Calculations on a substitutional antimony impurity at the sulfur site (Sb_S) in HgIn4P4S in R3m, no. 160 (1 of 4 replaced) with BEEF-vdW (remark: doubtful: the moment doesn't fit the electron count, so bands are partly filled on this k-mesh) yield a net spin magnetization integrated over the cell of 0.756 μB and a maximum spin magnetic moment on a single atom of 0.146 μB.
Calculations on a substitutional silver impurity at the cadmium site (Ag_Cd) in CdMg2O4Zn in I-42m, no. 121 (1 of 8 replaced) with PBEsol yield a net spin magnetization integrated over the cell of 1 μB and a maximum spin magnetic moment on a single atom of 0.281 μB.
With r2SCAN, we obtain for a neutral selenium vacancy defect (v_Se) (site 2 of 2) in a sheet of Hf2S3Se (36 atoms/cell) a work function of 4.8 eV.
With AM05, we obtain for Mg3Se4Sn in I-42m, no. 121 a computed width of the largest electronic gap close to E_F of 1.164 eV and a computed energy gap between occupied and unoccupied states of 1.164 eV.
With LDA, we obtain for a substitutional tin impurity at the silicon site (Sn_Si) in Ag2BeSiTe4 in I-4, no. 82 (1 of 4 replaced) (remark: doubtful: it includes the strain energy of another functional's geometry) a substitutional energy of -0.1 eV.
With AM05, we obtain for the (0001) surface of Ti4Nb3Pt2 in P-3m1 (8.4 Å film) (remark: doubtful: it includes the strain energy of another functional's geometry) a surface energy of 3.9 J/m^2.
With HSE06, we obtain for a thin film exposing the (101) face of Ca3N6W2 (slab thickness of about 8 Å, indexed in the ordered cell, N atoms nearest the surface replaced with P) a valence band maximum below the vacuum level of 5.5 eV.
Calculations on a substitutional arsenic impurity at the silicon site (As_Si) (site 2 of 5) in CGe6Si5 in Pm, no. 6 (1 of 10 replaced) with LDA yield an electronic density of states near the Fermi level (within about 0.4 eV) of 0.149 states/eV per atom.
Calculations on a substitutional carbon impurity at the nitrogen site (C_N) (next to 3 In, 2 Sc and 1 Y) in InN4ScY2 in Pmm2, no. 25 (1 of 16 replaced) with r2SCAN yield a substitutional energy of 3.4 eV.
Calculations on a substitutional germanium impurity at the silicon site (Ge_Si) in half-Heusler AlLiSi (1 of 16 replaced) with r²SCAN+SOC yield a substitutional energy of -0.3 eV.
Calculations on a substitutional sulfur impurity at the tellurium site (S_Te) (site 1 of 4) in Cd6HgSe3Te4 in Imm2, no. 44 (1 of 8 replaced) with LDA (remark: doubtful: it includes the strain energy of another functional's geometry) yield a substitutional energy of -0.8 eV.
Calculations on Ca2O4Pt (100) in Pbam, no. 55 (5.7 Å thick film) with PBEsol yield an E_vac − E_CBM of 3.6 eV.
With SevenNet-0 (machine-learned potential), we obtain for AgZn in Fd-3m, no. 227 an isotropic aggregate V_P of 3.388 km s⁻¹, a polycrystalline shear wave velocity of 1.163 km s⁻¹ and an elastic-constant Debye temperature T_D of 154.5 K. Measurements on AgZn (Pm-3m) find a Debye temperature of 217 K (from the low-temperature heat capacity, on a polycrystal).
With AM05, we obtain for a neutral Cu vacancy in PdCuIn4 in I422 (24-atom cell) an electronic density of states near the Fermi level (within about 0.4 eV) of 0.417 states/eV per atom.
Calculations on Pd2Sc3Zn3 in P-62m, no. 189 with PBEsol yield a lowest zone-center optical phonon frequency (negative if imaginary) of 52.54 cm-1.
With PBEsol, we obtain for a substitutional antimony impurity at the tellurium site (Sb_Te) (site 1 of 5) in Se2Te5Zn7 in Cm, no. 8 (1 of 15 replaced) a substitutional energy of 1.5 eV.
Calculations on a thin film exposing the (100) face of Nb2Se (t ≈ 14 Å, outermost Nb atoms replaced with V) with PBEsol yield a ⟨d_NN⟩ of 2.630 angstrom, a z_max − z_min of the atomic positions of 11.78 angstrom and a nearest-neighbour separation between a substitutional atom and the host film of 2.536 angstrom.
Calculations on magnesium telluride (100) in P42/mnm, no. 136 (3.9 Å thick film) with HSE06 yield a surface energy of 0.2 J/m^2.
With r²SCAN+rVV10, we obtain for Hf2Pd2Te7Cl in P-3m1 (middle pair) an electronic density of states near the Fermi level (within about 0.4 eV) of 0.515 states/eV per atom.
Calculations on a substitutional silver impurity at the palladium site (Ag_Pd) (14-fold site) in Pd3Si in I-4, no. 82 (8.33% Ag-doped) with HISS yield an electronic density of states near the Fermi level (within about 0.4 eV) of 0.282 states/eV per atom.
With r²SCAN+rVV10, we obtain for Al8GaInN10 in P4/m, no. 83 (remark: doubtful: it includes the strain energy of another functional's geometry) an enthalpy of formation of -1.2 eV/atom.
With PET-OMat-S (machine-learned potential), we obtain for a neutral nickel-on-iridium antisite (Ni_Ir) in CaIrNi in C2/m, no. 12 (36-atom supercell, elemental reference states) a formation enthalpy of 0.5 eV.
With HSE12, we obtain for a thin film exposing the (111) face of Fr2I6Pt (slab thickness of about 13 Å, indexed in the ordered cell, Fr atoms nearest the surface replaced with Rb) a valence band maximum below the vacuum level of 6.4 eV.
Calculations on lead diselenide (100) in I4/mcm, no. 140 (6.4 Å thick film) with MACE-MPA-0 (machine-learned potential) yield a surface energy of 0.2 J/m^2.